Computed values

We ran r2SCAN on tetragonal RhThGeH (P4/nmm) and found that its calculated band gap with spin-orbit coupling is 0.00 eV. When tetragonal Pd3IrTi4 (P4/mmm) is calculated with r2SCAN, the calculated band gap with spin-orbit coupling is 0.00 eV. We ran r2SCAN on orthorhombic SnGa7In2 (Cmmm) and found that its calculated band gap with spin-orbit coupling is 0.00 eV. When tetragonal AlIr5Sc4 (P4/mmm) is calculated with r2SCAN, the calculated band gap with spin-orbit coupling is 0.00 eV. We ran r2SCAN on tetragonal PdIr2V2 (P4/mbm) and found that its calculated band gap with spin-orbit coupling is 0.00 eV. We ran r2SCAN on Hf3Rh2Sn3 (P-62m) and found that its calculated band gap with spin-orbit coupling is 0.00 eV. We ran r2SCAN on Sr2NiAgSn4 (Amm2) and found that its calculated band gap with spin-orbit coupling is 0.00 eV. We ran r2SCAN on orthorhombic W6V5Ta (Immm) and found that its calculated band gap with spin-orbit coupling is 0.00 eV. We ran r2SCAN on orthorhombic Pt3Pr2Si5 (Ibam) (remark: 4f levels left out) and found that its calculated band gap with spin-orbit coupling is 0.00 eV. When hexagonal SnAuLa (P6_3/mmc) is calculated with r2SCAN, the calculated band gap with spin-orbit coupling is 0.00 eV. When Sc4BiSb2Se (P2/m) is calculated with r2SCAN, the calculated band gap with spin-orbit coupling is 0.00 eV. Experimentally, NbPtGe (Pnma) has a band gap of 0 eV (metallic, no gap). When NbPtGe (P-62m) is calculated with r2SCAN, the calculated band gap with spin-orbit coupling is 0.00 eV. When tetragonal Ni4Ca2Ge3Sb (P-4m2) is calculated with r2SCAN, the calculated band gap with spin-orbit coupling is 0.00 eV. We ran r2SCAN+rVV10 on rhombohedral InZn3Sb3 (R-3) and found that its calculated band gap with spin-orbit coupling is 0.00 eV. We ran r2SCAN+rVV10 on monoclinic HfMnTe4 (P2/m) and found that its calculated band gap with spin-orbit coupling is 0.00 eV. We ran r2SCAN on trigonal CrEuPoO6 (P-31c) and found that its calculated band gap with spin-orbit coupling is 0.05 eV. We ran r2SCAN on tetragonal Au2Pd5La (I4/mmm) and found that its calculated band gap with spin-orbit coupling is 0.00 eV. In experiments on HfSi2 (Cmcm), the band gap is 0 eV (metallic, no gap). When hexagonal hafnium disilicide (HfSi2) (P6_222) is calculated with r2SCAN, the calculated band gap with spin-orbit coupling is 0.00 eV. When SnMo6Se8 (R-3) is measured, the band gap is 0 eV (PbMo6S8 type, a metal, no gap). When SnMo6Se8 (R-3) is calculated with HSE06, the calculated band gap with spin-orbit coupling is 0.00 eV. When monoclinic WVP4 (Cm) is calculated with r2SCAN, the calculated band gap with spin-orbit coupling is 0.00 eV. When tetragonal BiPt6Mg (P4/mmm) is calculated with r2SCAN, the calculated band gap with spin-orbit coupling is 0.00 eV. We ran HSE06 on cubic La4Te3 (I-43d) and found that its calculated band gap with spin-orbit coupling is 0.00 eV. When tetragonal Zn5PtZr (P4/mmm) is calculated with r2SCAN, the calculated band gap with spin-orbit coupling is 0.00 eV. We ran r2SCAN on monoclinic Pt3NiV (C2/c) and found that its calculated band gap with spin-orbit coupling is 0.00 eV. We ran r2SCAN+rVV10 on orthorhombic AgGe2TeSe2 (Cmc2_1) and found that its calculated band gap with spin-orbit coupling is 0.00 eV. When La4Ge2Sb (I-42d) is calculated with r2SCAN, the calculated band gap with spin-orbit coupling is 0.00 eV. We ran r2SCAN on monoclinic AlAu4Li (C2/m) and found that its calculated band gap with spin-orbit coupling is 0.00 eV. We ran r2SCAN on hexagonal PbAgDy (P6_3mc) (remark: 4f levels left out) and found that its calculated band gap with spin-orbit coupling is 0.00 eV. We ran r2SCAN+rVV10 on BiSc5Te4 (Immm) and found that its calculated band gap with spin-orbit coupling is 0.00 eV. When trigonal AuPt2Ba6 (P-31m) is calculated with r2SCAN+rVV10, the calculated band gap with spin-orbit coupling is 0.00 eV. When ScHfAs2 (R-3m) is calculated with r2SCAN, the calculated band gap with spin-orbit coupling is 0.00 eV. We ran r2SCAN on orthorhombic Al2IrHf (Cmcm) and found that its calculated band gap with spin-orbit coupling is 0.00 eV.